Simulation summary

GGA-PBEsol gives Hg5S4Te (space group P3m1) (remark: without LO-TO splitting) a highest zone-center phonon of 280 cm⁻¹.
HSE gives wurtzite-stannite Cu2ZnSiS4 (under uniaxial strain of +0.75% in the [001] direction) a theoretical band gap of 2.7 eV. In experiments on unstrained Cu2ZnSiS4 (wurtz-stannite, Pmn21), the band gap is 2.97 eV (300 K, indirect).
HSE predicts that Y2RuNiZn (space group Imm2) (ε_biax = +1% in the (001) plane) has a theoretical band gap of 0.0 eV.
r2SCAN+rVV10 predicts that NiAuAgIn (space group I-4m2) has a density of states within about 0.2 eV of the Fermi level of 0.450 states/eV per atom and a mean Fermi velocity of 7.207 10⁵ m/s.
GGA-PBEsol gives WCu2Ni (space group P4/mmm) a formation energy of 0.4 eV per atom.
r²SCAN predicts that TlInZnSiTe4 (space group I222) has a volume of 31 Å³ per atom.
r²SCAN gives RbKNaRhH6 (space group P3m1) a volume of 17 Å³ per atom.
MACE-MPA-0 (machine-learned potential) predicts that Ba2CuAuO4 (space group P4/mmm) has a formation energy of -1.7 eV per atom.
PET-OMat-S (machine-learned potential) predicts that ordered ZrTaSi0.25Ge0.75 (space group I4mm) has a volume of 19 Å³ per atom.
HSE gives ScGaN2 (space group Cm) (-2% uniaxial strain along [010]) a lowest optical phonon at the zone centre (negative if imaginary) of 135.8 cm⁻¹.
GGA-PBEsol predicts that NaAg2ScCl6 (space group R-3) (+1% uniaxial strain along [1-100]) (remark: without LO-TO splitting) has a highest zone-center phonon of 280 cm⁻¹.
DFT-LDA predicts that ScSeF (space group C2/m) (using the InSeF cell parameters) has a theoretical smallest direct gap of 2.230 eV.
r²SCAN gives 4H-Cu (space group P63/mmc) a density of 9.216 g/cm³, a mean distance to the nearest neighbour of 2.529 Å, a lattice constant a of 2.530 Å, a lattice constant c of 8.259 Å and a mean distance from the Cu site to its 12 nearest neighbours of 2.530 Å. When Cu (fc cubic, Fm-3m) is measured, the density is 8.96 g/cm³ (293 K).
GGA-PBEsol predicts that LaHfTaO6 (space group P42nm) has a lowest optical phonon at the zone centre (negative if imaginary) of -41.86 cm⁻¹, a mean electronic relative permittivity of 4.940, a long-wavelength refractive index (mean over directions) of 2.223 and a birefringence (extraordinary less ordinary index) of 0.058.
MS1 gives Ba4SnP (space group P4/mmm) a volume of 43 Å³ per atom.
GGA-PBEsol gives K4Na3AgO4 (space group I-42m) a mean electronic relative permittivity of 3.750, a long-wavelength refractive index (mean over directions) of 1.936 and a birefringence (extraordinary less ordinary index) of 0.010.
LC-ωPBE gives Ge6SSeTe4 (space group P3m1) (-1% biaxial strain in the (0001) plane) a theoretical band gap of 3.6 eV.
r2SCAN+D3(BJ) gives Mg6TeS5 (space group Cm) a formation energy of -1.5 eV per atom.
HSE06+D3 predicts that YPSe4 (space group P-1) (at 1.5 GPa) has a lowest optical phonon at the zone centre (negative if imaginary) of 56.68 cm⁻¹.
GGA-PBEsol gives LaNiCuSi2 (space group I-4m2) a formation energy of -0.7 eV per atom.
r²SCAN predicts that ZrNbTiN3 (space group P-3m1) has a density of 7.074 g/cm³, a mean distance to the nearest neighbour of 2.184 Å, a lattice constant a of 3.029 Å, a lattice constant c of 16.18 Å and a mean distance from the Ti site to its 6 nearest neighbours of 2.157 Å.
LDA (VWN) gives LaSeF (space group R-3m) (on the lattice of LaSF) a theoretical smallest direct gap of 2.621 eV. In experiments on unstrained LaSeF (P4/nmm), the band gap is 2.2 eV.
vdW-DF3-opt1 predicts that D022 NbPd3 (space group I4/mmm) (+3.6% shear strain between [110] and [001]) has a density of states within about 0.2 eV of the Fermi level of 0.481 states/eV per atom, a mean Fermi velocity of 4.519 10⁵ m/s, an energy relative to the unstrained cell of 7.207 meV/atom and a shear stress of 4.244 GPa.
SevenNet-l3i5 (machine-learned potential) gives SbPO4 (space group Cmcm) a volume of 14 Å³ per atom.